DFT results

Formula & Symmetry & System & Theory & Remark & Computed direct band gap [eV] & measured \\
\hline
MgScSe$_{2}$I & P2/m & - & PW91 & - & 1.224 & - \\
B20 RuSi & - & +1.5% biaxial strain in the (110) plane & PBE0@PBE & doubtful: the step to a band edge, which was taken from another method's bands, may not hold here & 0.928 & unstrained RuSi (P213): band gap = 0.31 eV (activated resistivity) \\
ZrSnO$_{4}$ & Cmmm & - & WC & - & 2.129 & - \\
NaLaHf2O6 & Fm-3m & - & revPBE & - & 2.605 & - \\
Sr$_{2}$TiSnO$_{6}$ & P4/mmm & - & HSE06+D3(BJ)-ATM & - & 3.883 & - \\
ZrGe2SiO8 & Imm2 & at 4 GPa & LDA & - & 2.307 & - \\
BiInSe$_{3}$ & - & sheet, +0.8% biaxial strain in its plane & HSE06@PBE & - & 1.900 & - \\
CsLiSO & P3m1 & - & r2SCAN0 & - & 2.925 & - \\